- FrAgCu2Se2 [C2/m], -2% biaxial strain in the (010) plane: r²SCAN static dielectric constant κ 6.5
- YGa [Cmcm]: SevenNet-0 (machine-learned potential) volume per atom 24.1 Å3/atom; vs experiment: volume = 23.79 Å³/atom (diffraction)
- ordered TiPdGe₀.₅Si₀.₅ [R3m], (0001)-plane biaxial strain: +2.4%, cell clamped out of plane: GGA-PBEsol total energy per atom referenced to zero strain 20.43 meV/atom, mean in-plane stress σ∥ (positive = tensile) 7.745 GPa
- WNb₅C₆ [P-6m2]: GGA-PBEsol K0 305 GPa
- CsNaCdS₂ [I-4m2]: r2SCAN-L CBM effective mass 0.29 m_0
- Ti3Si [Pm-3n]: GGA-PBEsol volume per atom 15.1 Å3/atom
- full-Heusler MnRh₂Ti: HSE min. optical phonon freq. at Γ (imag. as negative) 197.2 cm⁻¹
- kesterite CZGS, (100)-plane biaxial strain: +2%: HSE calculated lowest direct band-gap energy E_dir 1.925 eV, total energy per atom referenced to zero strain 4.542 meV/atom, mean in-plane stress σ∥ (positive = tensile) 1.879 GPa; vs experiment: unstrained Cu2ZnGeS4 (I-4): band gap = 2.07 eV (300 K, optical transmission)
- Zr2Pd4ZnAl [P-3m1]: r²SCAN D(E) averaged from about 0.2 eV below to about 0.2 eV above EF 0.616 states/eV per atom
- Ca₂AuAs [Fm-3m]: revM11 calculated lowest direct band-gap energy E_dir 3.797 eV
- Hf2SnS2Se4 [P3m1], +2% uniaxial strain along [11-20], other dimensions held: r2SCAN+D3(BJ) average distance from each atom to its closest neighbor 2.622 Å, d_min(Se–first shell) 2.660 Å, maximum distance from Se to its first-shell neighbors 2.699 Å
- 1T-PtS2 [P-3m1], -1.5% biaxial strain in the (10-10) plane: optB88-vdW volume per atom 18.7 Å3/atom; vs experiment: unstrained PtS2 (P-3m1): volume = 18.26 Å³/atom (diffraction)
- VCo₃Al₂ [P4/mmm], ε_[001] = -2.4%, uniaxial: TASK magnetization M 0.37 Bohr magnetons per atom
- Zn₂Ge₂Bi₃As [C2]: PET-OMAD-S (machine-learned potential) GH 18.08 GPa, E_VRH 47.94 GPa, isotropic Poisson ratio (VRH) 0.326, longitudinal sound velocity vl (polycrystalline) 3.142 km/s, polycrystalline shear wave velocity 1.598 km/s, Debye temperature from elastic wave velocities 174.2 K
- Rb₂CaCl₂I₂ [I4/mmm], (001)-plane biaxial strain: +2%: r²SCAN (remark: without LO-TO splitting) highest-frequency Γ mode without LO–TO splitting 239 cm⁻¹
- ordered Ca₂SeBr₀.₅Cl₁.₅ [Cm]: r²SCAN enthalpy of formation -2.52 eV/atom
- Ca₂CuAl₇ [P4mm]: GGA-PBEsol K0 68 GPa
- TaRuPtPd [Pmmm]: HSE (remark: doubtful: differences from other cells or methods may come from unequal k-meshes, smearings or other settings; without LO-TO splitting) highest-frequency Γ mode without LO–TO splitting 230 cm⁻¹
- EuNi3 [R-3m]: HSE (remark: doubtful: the cells may be in different spin or electronic states, so their differences needn't come from the stated change) enthalpy of formation 0.00 eV/atom
- hcp Fe [P63/mmc], +1.5% shear strain between [0001] and [1-100]: HSE (remark: without LO-TO splitting) highest-frequency Γ mode without LO–TO splitting 343 cm⁻¹
- Y₃AlO [Pm-3m]: BEEF-vdW D(E) averaged from about 0.2 eV below to about 0.2 eV above EF 0.617 states/eV per atom, GH 50.55 GPa, E_VRH 126.6 GPa, C11 152.6 GPa, C12 51.28 GPa, C44 50.48 GPa
- Cu₃Ge (copper germanide) [Pm-3m]: HSE calculated energy band gap 0.00 eV
- MoOBr₂I₂ [C2/m]: rMS-RPBEl (remark: doubtful: it includes the strain energy of another functional's geometry) enthalpy of formation -0.49 eV/atom
- Ta₂AgCl₁₂ [P-1]: rVV10 K0 19 GPa